Simulation summary

compound; symmetry; case; experimental value; theory; remark; calculated smallest direct gap [eV]
AlInN2; Cm; -; Al0.5In0.5N (alloy, wurtzite, P63mc): optical gap 2.56 eV (film, sputtered on sapphire, degenerate n-type 10^20-10^21 cm-3, Burstein-Moss shifted); DFT-PBE; -; 1.112
stannite Cu2MgSnSe4; -; -; -; LDA+U; doubtful: the gap is so narrow that the bands may be crossed or inverted; 0.143
SnSe2; -; atomically thin sheet; -; WC; -; 1.101
cubic Rb2SiF6; Fm-3m; -; -; DFT-HSE06; -; 9.135
Y4MgZnSe8; F-43m; at 2 GPa; -; GLLB-SC; -; 1.793
BiSbS3; -; atomically thin sheet; -; MS2; -; 1.394
tetragonal BaTiO3; P4mm; -1.2% uniaxial strain along [110]; unstrained BaTiO3 (P4mm): smallest direct gap 3.05 eV (298 K, optical absorption); DFT-r2SCAN; -; 2.667
Na3PaF8; I4/mmm; -1.2% uniaxial deformation along [001]; -; r2SCANh; -; 6.102
Ga3AlP3As; R3m; -; -; mBJ; -; 2.342
In3AlP4; R3m; -; In3AlP4 (alloy, P63mc): band gap 2.05 eV (nanostructure, 300 K, cathodoluminescence); DFT-PBEsol; -; 0.992
antifluorite Na2O; -; under +4.5% shear between [001] and [110]; -; HSE06@PBE; -; 3.465
MgBe2N2; P-3m1; -; -; PBEsol+D3; -; 5.266
2H-WS2; P63/mmc; -; smallest direct gap 1.97 eV (spectroscopic ellipsometry); DFT (LDA); -; 1.775
KLaTi2O6; P4/mmm; under +2.4% shear between [100] and [001]; -; DFT (LDA); -; 1.960
nitratine (NaNO3); R-3c; -; -; GLLB-SC; -; 5.772
GaAlSb2; P3m1; -1.5% uniaxial strain along [11-20]; -; PBE+D3; -; 0.398
Al3PAs2; Imm2; +1% uniaxial deformation along [100]; -; PBEsol0; -; 3.042
GaAlN2; P3m1; -; -; GLLB-SC; -; 4.446
2H-WSe2; -; under +1.5% shear between [1-100] and [0001]; unstrained WSe2 (2H, P63/mmc): smallest direct gap 1.71 eV (77 K, A exciton transition energy, exciton binding not added); B3PW91; -; 2.598
La3ScO6; R3; -; -; DFT-HSE06; -; 5.886
NaMgAs; P4/nmm; at 1 GPa; -; HSE06@PBE; -; 1.866
ScSbSeTe2; -; atomically thin sheet; -; HSEsol; -; 1.537
MgBe2As2; P-3m1; -; -; GW (G0W0@PBE); -; 3.202
tetragonal BaO2; I4/mmm; +5.4% shear strain between [001] and [100]; -; PBE0@PBE; -; 4.737
AlB2N2Sb; Cm; -; -; DFT-PBEsol; doubtful: the gap is so narrow that the bands may be crossed or inverted; 0.197
erniggliite (Tl2As2SnS6); -; -; band gap 1.68 eV (powder, diffuse reflectance); DFT-PBE; -; 1.197
SrCaO2; P-6m2; constrained to the BaCaO2 lattice; -; GW (G0W0@PBE); -; 4.129
Ta2O5; Pmmn; (100) in-plane biaxial strain of -0.75%; unstrained Ta2O5 (Amm2): band gap 4.0 eV (powder, diffuse reflectance); DFT-PBE; -; 2.747
defect chalcopyrite CdAl2Te4; I-4; +2% uniaxial strain along [100]; -; PBE+D3; -; 1.748
Ga4PAs3; Amm2; (001) in-plane biaxial strain of +1.5%; Ga4PAs3 (alloy, F-43m): band gap 1.72 eV (film, photoluminescence); PBE0@PBE; -; 1.990
SrS2; I4/mmm; -; -; DFT-HSE06; -; 2.792
wurtzite AlP; P63mc; +2% uniaxial strain along [1-100]; unstrained AlP (F-43m): smallest direct gap 3.56 eV (300 K); PBE+D4; -; 2.138